Calculated properties

1. MnFeCoNi (I-4m2): r2SCAN (remark: doubtful: it relaxed to a cell whose proportions differ from the given one's by over 8%) electronic density of states near the Fermi level (within about 0.4 eV) 0.517 states/eV per atom, spin polarisation near the Fermi level -37.46 %, maximum local spin moment 3.607 μ_B, enthalpy of mixing ΔH_mix from the I-4m2 end members Mn2CoNi and Fe2CoNi -31.98 meV atom⁻¹
2. In2Ga2S5Se (C2), -3% uniaxial strain along [100]: HSE06 computed band gap Eg 1.06 eV
3. SnVS4 (R3m), on the lattice of SnMoS4: r²SCAN+D3(BJ) computed band gap Eg 0.00 eV
4. famatinite-type In3GaAs4 (I-42m): PET-OMat-S (machine-learned potential) enthalpy of formation -0.25 eV atom⁻¹
5. FeSn2 (P4/mmm): r2SCAN cell volume per atom 20.7 Å3/atom; vs experimental value: FeSn2 (I4/mcm): volume 18.97 Å³/atom (diffraction)
6. YAuCuIn (No. 44): HSE12s electronic density of states near the Fermi level (within about 0.4 eV) 0.298 states/eV per atom
7. SbSeS (Cm): r²SCAN+rVV10 (remark: doubtful: it includes the strain energy of another functional's geometry) enthalpy of formation -0.26 eV atom⁻¹
8. Hf2Cl4I3Br (P1): r²SCAN+D3(BJ) enthalpy of formation -1.80 eV atom⁻¹
9. BiNbO4 (No. 88): LDA computed band gap Eg 2.79 eV; vs experimental value: BiNbO4 (phase not stated): band gap 2.6 eV
10. ZrPtZn2 (No. 216): LDA enthalpy of formation -0.62 eV atom⁻¹
11. FrCs2I3Br6 (No. 12): r2SCAN conduction-band effective mass 0.83 m0
12. Cd2SnPbAs4 (No. 121): PET-MAD-S 1.6 (machine-learned potential) stiffness matrix element C44 30.18 GPa, Poisson's ratio from the Hill-averaged bulk and shear moduli 0.319, aggregate compressional wave velocity VP 3.660 km s⁻¹, polycrystalline transverse sound velocity 1.888 km s⁻¹, Debye temperature ΘD from the average sound velocity 204.6 K
13. TiRh2In (No. 225), constrained to the MgRh2In lattice: HSE06 (remark: without LO-TO splitting) highest optical phonon frequency at Γ 208 1/cm
14. SrCaPb2O6 (No. 26): PBEsol (remark: without LO-TO splitting) highest optical phonon frequency at Γ 576 1/cm
15. HfCoNiSi3 (No. 160), +1% isotropic strain within the (0001) plane: PBEsol (remark: without LO-TO splitting) highest optical phonon frequency at Γ 339 1/cm
16. MoVS2Se2 (No. 156), external pressure of 1 GPa: HSE12s maximum local spin moment 1.192 μ_B
17. K2Ta2SeS3 (No. 156): r2SCAN lowest optical phonon frequency at Γ (imaginary shown as negative) 39.84 1/cm
18. MgB2C2 (Pnnm), at 5 GPa: PET-MAD-S 1.6 (machine-learned potential) mean phonon thermal conductivity κph at a temperature of 300 K 51.52 W/m-K, directionally averaged lattice thermal conductivity at 300 K without isotope scattering 58.86 W/m-K
19. Ba3GeO5 (No. 215): r2SCAN lowest optical phonon frequency at Γ (imaginary shown as negative) 46.74 1/cm, direction-averaged optical dielectric constant 3.428, n∞ (orientational average) 1.851, birefringence (ne − no) 0.000; vs experimental value: Ba3GeO5 (tetragonal): refractive index 1.9 (at 589 nm, least principal value)
20. RbInMo2O8 (No. 164): SevenNet-0 (machine-learned potential) (remark: without LO-TO splitting) highest optical phonon frequency at Γ 920 1/cm
21. ZrWN2 (No. 174): PET-MAD-S 1.6 (machine-learned potential) modulus of rigidity (Hill average) 151.1 GPa, polycrystalline Young's modulus (Hill) 384.7 GPa, stiffness matrix element C11 448.6 GPa, stiffness matrix element C12 203.1 GPa, stiffness matrix element C13 171.4 GPa, stiffness matrix element C33 558.4 GPa
22. LiZrPtIn (No. 216): PET-OMat-S (machine-learned potential) enthalpy of formation -0.77 eV atom⁻¹
23. Mg4CdO5 (No. 12): SG4 computed direct band gap 3.062 eV
24. MgHg6Se5Te2 (No. 160): PBEsol enthalpy of formation -0.29 eV atom⁻¹
25. Sc2Ru3Sn (Cmmm): HSE12s cell volume per atom 16.0 Å3/atom
26. TeOCl2 (Pca21): SevenNet-0+D3(BJ) (machine-learned potential) enthalpy of formation -0.86 eV atom⁻¹
27. Sr2Ca2Mg2SbAsP2 (No. 8): LDA computed band gap Eg 0.63 eV
28. Mo2Ga (No. 139): r2SCAN ρ_calc 9.480 g/cc, mean NN distance 2.687 Å, lattice parameter a 3.250 Å, lattice parameter c 8.678 Å, average nearest-neighbor distance at the 14-coordinate Ga site 2.903 Å
29. Ga2SSe2 (No. 44): PBEsol+D4 enthalpy of formation -0.61 eV atom⁻¹
30. Pb2AlTaO6 (No. 225), -3% biaxial strain parallel to (001), zero out-of-plane strain: PBEsol strain energy per atom 33.56 meV atom⁻¹, average in-plane normal stress (+ tensile, − compressive) -15.75 GPa
31. Ag6Al (No. 12): PBEsol electronic density of states near the Fermi level (within about 0.2 eV) 0.282 states/eV per atom, modulus of rigidity (Hill average) 33.38 GPa, polycrystalline Young's modulus (Hill) 91.59 GPa, Poisson's ratio from the Hill-averaged bulk and shear moduli 0.372, aggregate compressional wave velocity VP 4.099 km s⁻¹, polycrystalline transverse sound velocity 1.851 km s⁻¹
32. Ba2ScO3F (No. 129): PET-OMat-S (machine-learned potential) lowest optical phonon frequency at Γ (imaginary shown as negative) 42.17 1/cm